Calculated properties

low cristobalite (silicon(IV) oxide) (-2% uniaxial strain along [110]) was studied in PBE+D4, where its calculated band gap equals 5.46 eV. When unstrained SiO2 (phase not stated) is measured, the band gap is 9.0 eV (indirect). ordered Cd0.5Zn0.5S (space group #160) was studied in PET-OMat-S (machine-learned potential) (remark: without LO-TO splitting), where its top optical phonon equals 309 cm-1. HfSnSe4 (space group Imma) was studied in GGA-PBEsol, where its energy of formation equals -0.77 eV/atom. Within HSEsol, Hf2ZrSnS8 (space group #111) (at 5 GPa) is found to have a calculated smallest direct gap of 1.566 eV. Pb2HfSnO6 (space group #107) was studied in r2SCAN meta-GGA (remark: doubtful: it includes the strain energy of another functional's geometry), where its energy relative to the Pmm2 order equals -10.25 meV/atom. Within GGA-PBEsol, Co2NiCu (space group #160) (+1.6% biaxial strain in the (10-10) plane) is found to have a strain normal to the (10-10) plane of -1.172 %. Au5FBr4 (space group #139) was studied in SevenNet-0 (machine-learned potential) (remark: doubtful: it relaxed to a cell whose proportions differ from the given one's by over 8%), where its energy of formation equals -0.06 eV/atom. SrSnP (space group #129) was studied in r2SCAN meta-GGA, where its calculated band gap equals 0.00 eV. In the lab, SrSnP (P4/nmm) shows a band gap of 0 eV (a metal, no gap). NbVN2 (space group Pmm2) (+2.25% biaxial strain in the (001) plane, other dimensions held) was studied in GGA-PBEsol, where its mean distance to the nearest neighbour equals 2.145 Å, its shortest distance from N to its first shell of neighbours equals 2.116 Å and its longest distance from N to its first shell of neighbours equals 2.201 Å. Within MACE-MPA-0+D3(BJ) (machine-learned potential), In2Ga3AlN6 (space group #8) is found to have a shear modulus (Hill average) of 82.17 GPa, a Young's modulus (Hill average) of 209.2 GPa, a Poisson's ratio (Hill average) of 0.273, a Vickers hardness (empirical estimate) of 12.41 GPa, a longitudinal speed of sound in a polycrystal of 6.566 km/s and a transverse speed of sound in a polycrystal of 3.671 km/s. Within MACE-MPA-0 (machine-learned potential), InGaAlSb3 (space group #8) is found to have a volume of 31.7 Å³/atom. Sc2Ge2Te5 (space group #164) (+1.5% biaxial strain in the (0001) plane, other dimensions held) was studied in DFT-LDA, where its calculated band gap equals 0.64 eV. AlB2N2P (space group #8) (-1.5% uniaxial strain along [001], other dimensions held) was studied in PBE+D3(BJ) (remark: without LO-TO splitting), where its top optical phonon equals 1396 cm-1. lonsdaleite germanium (-1.6% biaxial strain in the (10-10) plane) was studied in GGA-PBEsol (remark: doubtful: the k-mesh, or the interpolation on it, may be too coarse), where its lowest optical phonon at the zone centre (negative if imaginary) equals 44.07 cm⁻¹. Within PET-OMAD-S+D3(BJ) (machine-learned potential), NaCaP (space group #189) is found to have an energy of formation of -0.88 eV/atom. ordered SnGe0.5Si1.5N4 (space group #6) (+2.4% uniaxial strain along [001], other dimensions held) was studied in r2SCAN meta-GGA, where its mean electron mass equals 0.33 m_e. Sc2ZrSiO7 (space group #36) was studied in DFT-LDA, where its calculated smallest direct gap equals 2.217 eV. Within GFN1-xTB (tight binding), SnPbSi6 (space group R3m) is found to have a lowest optical phonon at the zone centre (negative if imaginary) of 26.16 cm⁻¹. ordered Sn0.5Si0.25Ge0.25SSe (space group #5) was studied in r2SCAN meta-GGA, where its mean electron mass equals 0.37 m_e. Ca2AgGe (space group #123) was studied in GGA-PBE, where its energy of formation equals -0.47 eV/atom. Within GGA-PBE, Sr2Co5B4 (space group #69) is found to have a largest spin moment on one atom of 0.000 μB. Within GGA-PBE, PtSi (platinum monosilicide) (space group #62) (on the lattice of NiSi) is found to have a density of states within about 0.2 eV of the Fermi level of 0.207 states/eV per atom. Hf5C2N3 (space group #166) (-4.5% biaxial strain in the (0001) plane, other dimensions held) was studied in SevenNet-l3i5 (machine-learned potential), where its energy relative to the unstrained cell equals 100.9 meV/atom and its mean in-plane stress, positive in tension equals -33.18 GPa. Within GGA-PBE, YAlN2 (space group C2/m) (remark: doubtful) is found to have a hole mass (harmonic mean over directions) of 1.059 m_e. ZnO (zinc monoxide) was studied in GW (G₀W₀@PBE), where its calculated smallest direct gap equals 1.942 eV. Experimentally, ZnO (P63mc) has a band gap of 3.2 eV (bulk). Within GGA-PBE, PbMg3Se2Te2 (space group Pm) (on the lattice of PbCd3Se2Te2) is found to have a calculated band gap of 1.46 eV. CsRbClI (space group R3m) was studied in GGA-PBE, where its elastic constant C33 equals 16.00 GPa, its elastic constant C44 equals 7.97 GPa, its Poisson's ratio (Hill average) equals 0.276, its longitudinal speed of sound in a polycrystal equals 2.337 km/s, its transverse speed of sound in a polycrystal equals 1.299 km/s and its elastic Debye temperature equals 118.0 K. Within r2SCAN meta-GGA, PtSiCSn (space group P3m1) (on the lattice of GeSiCSn) is found to have a density of states within about 0.2 eV of the Fermi level of 0.298 states/eV per atom. Within HSE06@PBE, Sn3CO8 (space group C2) is found to have a calculated band gap of 2.83 eV. KBaZrNbO6 (space group #216) (-0.8% biaxial strain in the (001) plane) was studied in SevenNet-0 (machine-learned potential), where its energy relative to the unstrained cell equals 2.077 meV/atom and its mean in-plane stress, positive in tension equals -2.929 GPa. La2Cu9Mn3As7 (space group #6) was studied in GGA-PBE, where its net moment equals 0.22 μB/atom. W2MoO9 (space group #65) (+1% biaxial strain in the (001) plane) was studied in GGA-PBE, where its volume equals 15.6 Å³/atom.